Simulation summary

| Formula | Symmetry | measured | Functional | Volume [Å³/atom] |
|---|---|---|---|---|
| ordered Mg0.5Cd0.5S0.5Te0.5 | Pmm2 | - | PET-OMAD-S (machine-learned potential) | 28 |
| LiAg2Au | Fmmm | - | LDA | 15 |
| ordered HfTa0.5Nb0.5C2 | P4/mmm | - | GGA-PBE | 12 |
| ordered Zn0.5Cd0.5Te | Fdd2 | - | Stillinger-Weber (force field) | 31 |
| molybdenum monophosphide | P-6m2 | volume 14.35 Å³/atom (diffraction) | SevenNet-l3i5 (machine-learned potential) | 15 |
| Cd12 S2 Se9 Te1 | Cm | - | GGA-PBEsol | 29 |
| MnP-type palladium monogermanide | Pnma | volume 15.75 Å³/atom (diffraction) | PET-OMAD-S (machine-learned potential) | 16 |
| MgHf2O5 | Cmcm | - | MACE-MPA-0 (machine-learned potential) | 14 |
| B2 cerium monotelluride | - | CeTe (Fm-3m): volume 31.95 Å³/atom (diffraction) | LDA | 26 |
| ordered Ge0.5Sn0.5Hf2N4 | Pm | - | GGA-PBE | 16 |
| Al2 In1 P3 | Imm2 | - | GGA-PBE | 23 |
| beta-copper monobromide | - | volume 23.77 Å³/atom (diffraction) | PET-OMAD-S (machine-learned potential) | 22 |